Simulation summary

r²SCAN run on manganese aluminium boride MAB phase (Cmmm), two-up, one-down spin sequence finished: D(E) averaged from about 0.4 eV below to about 0.4 eV above EF = 0.450 states/eV per atom, spin polarisation in the vicinity of the Fermi level = 4.40 %, largest local spin magnetic moment μ_spin = 2.213 μ_B; vs expt.: Mn2AlB2 (Cmmm): ordered moment = 0.71 μB (for Mn, 1.6 K, neutron powder diffraction)
mBEEF run on C14 Co2Ta, +1% (0001) biaxial strain finished: D(E) averaged from about 0.4 eV below to about 0.4 eV above EF = 1.299 states/eV per atom
GGA-PBEsol run on Ni6CrW (Pmm2), -1% uniaxial deformation along [010] finished: D(E) averaged from about 0.4 eV below to about 0.4 eV above EF = 0.920 states/eV per atom, largest local spin magnetic moment μ_spin = 1.258 μ_B, strain-induced change in total energy = 1.177 meV atom⁻¹, applied uniaxial stress (σ > 0 for tension) = -3.547 GPa
DFT-LDA run on Pd2CuGe (Pmmn) finished: D(E) averaged from about 0.4 eV below to about 0.4 eV above EF = 0.446 states/eV per atom
MS0 run on CoIr2Ru (Pmmm), two-up, one-down spin sequence finished: D(E) averaged from about 0.4 eV below to about 0.4 eV above EF = 0.855 states/eV per atom, spin polarisation in the vicinity of the Fermi level = -1.05 %, largest local spin magnetic moment μ_spin = 1.669 μ_B
rVV10 run on Sn4NbS6Se4 (P3m1) finished: D(E) averaged from about 0.4 eV below to about 0.4 eV above EF = 0.230 states/eV per atom
r2SCAN+D3(BJ) run on SnW2TaS8 (P3m1), +1% uniaxial deformation along [11-20] finished: D(E) averaged from about 0.4 eV below to about 0.4 eV above EF = 0.203 states/eV per atom, strain-induced change in total energy = 1.093 meV atom⁻¹, applied uniaxial stress (σ > 0 for tension) = 1.883 GPa
HSE run on CrIn2Se2S2 (Imma), spins ferromagnetic finished: D(E) averaged from about 0.4 eV below to about 0.4 eV above EF = 0.135 states/eV per atom, spin polarisation in the vicinity of the Fermi level = 33.60 %, largest local spin magnetic moment μ_spin = 3.515 μ_B
SOGGA run on Ag3Sr2BaO6 (C2/m) finished: D(E) averaged from about 0.4 eV below to about 0.4 eV above EF = 0.170 states/eV per atom
HSE run on Al3Cu6NbTi2 (P4/mmm), (001)-plane biaxial strain: -1.5%, cell clamped out of plane finished: D(E) averaged from about 0.4 eV below to about 0.4 eV above EF = 0.378 states/eV per atom, spin polarisation in the vicinity of the Fermi level = 2.46 %, largest local spin magnetic moment μ_spin = 0.847 μ_B, strain-induced change in total energy = 5.588 meV atom⁻¹, average in-plane stress (tensile positive) = -4.605 GPa
r²SCAN run on MnMg6As2 (P3) finished: D(E) averaged from about 0.4 eV below to about 0.4 eV above EF = 0.434 states/eV per atom, spin polarisation in the vicinity of the Fermi level = -19.21 %, largest local spin magnetic moment μ_spin = 4.036 μ_B
r²SCAN run on Sn3InNb2 (Fdd2) finished: D(E) averaged from about 0.4 eV below to about 0.4 eV above EF = 0.464 states/eV per atom
GGA-PBEsol run on Mn2PtCu8 (C2/m) (remark: not the ground state) finished: D(E) averaged from about 0.4 eV below to about 0.4 eV above EF = 0.501 states/eV per atom, spin polarisation in the vicinity of the Fermi level = -33.29 %, largest local spin magnetic moment μ_spin = 3.465 μ_B
vdW-DF2 run on Ca4ZnCu5Sn2 (Amm2) finished: D(E) averaged from about 0.4 eV below to about 0.4 eV above EF = 0.442 states/eV per atom
r²SCAN run on V2GeO6 (C2/m), opposite spins on successive (010) layers finished: D(E) averaged from about 0.4 eV below to about 0.4 eV above EF = 0.349 states/eV per atom, largest local spin magnetic moment μ_spin = 0.998 μ_B, total energy referenced to the ferromagnetically initialised calculation = 12.52 meV per V atom
r2SCAN+rVV10 run on W3TaSe8 (P-6m2), (0001)-plane biaxial strain: +1.6%, cell clamped out of plane finished: D(E) averaged from about 0.4 eV below to about 0.4 eV above EF = 0.197 states/eV per atom
r²SCAN run on Zn2NiCoSc2 (Pmma) finished: D(E) averaged from about 0.4 eV below to about 0.4 eV above EF = 0.781 states/eV per atom
r2SCAN+D3(BJ) run on AgSb2F12 (silver(II) hexafluoroantimonate) (P-1) (remark: doubtful: the average over energy may be far from the value at the Fermi level itself, and can even change the other way) finished: D(E) averaged from about 0.4 eV below to about 0.4 eV above EF = 0.209 states/eV per atom
HSE run on Ni12Pd3Mn (P4/mmm) finished: D(E) averaged from about 0.4 eV below to about 0.4 eV above EF = 0.351 states/eV per atom, spin polarisation in the vicinity of the Fermi level = -38.48 %, largest local spin magnetic moment μ_spin = 4.070 μ_B
GGA-PBEsol run on PtCoO4 (I41md), opposite spins on successive (001) layers finished: D(E) averaged from about 0.4 eV below to about 0.4 eV above EF = 0.761 states/eV per atom, largest local spin magnetic moment μ_spin = 0.000 μ_B, ΔE vs. the FM-initialized calculation = 40.36 meV per Co atom
WC run on Bi2In3AgAu3 (C2221) finished: D(E) averaged from about 0.4 eV below to about 0.4 eV above EF = 0.374 states/eV per atom
DFT-LDA run on ordered Mo2Si0.5Ge0.5 (Pmc21) finished: D(E) averaged from about 0.4 eV below to about 0.4 eV above EF = 0.818 states/eV per atom
r2SCAN+SOC run on Pd8SbP2 (C2/m), +1.5% biaxial strain in the (100) plane, other dimensions held finished: D(E) averaged from about 0.4 eV below to about 0.4 eV above EF = 0.391 states/eV per atom
r²SCAN run on Al7P2NSb4 (R3m) finished: D(E) averaged from about 0.4 eV below to about 0.4 eV above EF = 0.088 states/eV per atom